First-principles data

Task: estimate the rVV10 result for argentic fluoride (No. 64).
Answer: volume per atom 14.4 Å³ per atom
As measured, AgF2 (Pbca) has a volume of 13.80 Å³/atom (diffraction).

Q: What does r²SCAN give for Pb3 S2 Te4 Zn3 (No. 99) (lattice fixed to that of Pb₃Cd₃S₂Te₄)?
A: The electronic density of states near the Fermi level (within about 0.4 eV) is 0.268 states/eV per atom.

Q: What does r²SCAN give for O12 S1 Se4 Ti1 (No. 2) (remark: doubtful)?
A: The m_e* is 1.23 m_0.

Task: estimate the PET-OMAD-S (machine-learned potential) result for the lithium hafnium sulfide Li₄HfS₄ (No. 121).
Answer: volume per atom 21.2 Å³ per atom

Task: estimate the GGA-PBEsol result for Hg3 S7 Se1 Zn5 (No. 156).
Answer: calculated direct band gap 0.348 eV

Q: What does HSE06+D3 give for butter of arsenic (No. 148)?
A: The volume per atom is 34.4 Å³ per atom.

Task: estimate the r²SCAN result for intermetallic MnFe₂CoNi (No. 42) (remark: doubtful: it includes the strain energy of another functional's geometry).
Answer: formation energy per atom 0.12 eV/atom

Task: estimate the PET-OMat-S (machine-learned potential) result for As1 Au1 Na2 S4 (No. 31).
Answer: modulus of rigidity (Hill average) 9.84 GPa, Young's modulus (Voigt–Reuss–Hill average) 25.79 GPa, Poisson's ratio from the Hill-averaged bulk and shear moduli 0.311, polycrystalline longitudinal sound velocity 3.085 km/s, aggregate shear-wave velocity V_S 1.616 km/s and Debye temperature from elastic constants 185.1 K

Q: What does r²SCAN give for intermetallic NbPd (No. 129)?
A: The volume per atom is 16.5 Å³ per atom.

Task: estimate the vdW-DF2 result for intermetallic MnNi₁₀ (No. 12) (under uniaxial strain of +2.4% in the [010] direction).
Answer: calculated bandgap energy 0.00 eV

Q: What does HSE give for Se1 Sr4 Te3 (No. 65) (under uniaxial strain of -1.2% in the [100] direction)?
A: The calculated bandgap energy is 2.51 eV.

Q: What does HSE give for sodium hydride (No. 186) (lattice fixed to that of AgH)?
A: The calculated direct band gap is 5.931 eV.

Q: What does PBEsol+SOC give for Ru2Ir9Co (P4/mmm) (remark: doubtful)?
A: The net magnetization is 0.05 Bohr magnetons per atom.

Task: estimate the LDA result for the titanium niobium aluminum carbide Ti₅NbAl₂C₄ (No. 156).
Answer: electronic density of states near the Fermi level (within about 0.4 eV) 0.332 states/eV per atom

Q: What does GGA-PBEsol give for Mg3N2 (P63/mmc)?
A: The unit cell dimension a is 3.460 Å, the c is 12.12 Å, the volumetric mass density is 2.667 g/cm^3 and the average nearest-neighbour interatomic distance is 2.069 Å.
In the lab, Mg3N2 (cubic, Ia-3) shows a density of 2.71 g/cm³ (298 K).

Q: What does G0W0+BSE give for the hafnium zirconium titanium oxide Hf₂ZrTiO₈ (No. 12)?
A: The exciton binding energy (lowest direct state) is 0.597 eV and the index of refraction at 589 nm (excitons included) is 2.175.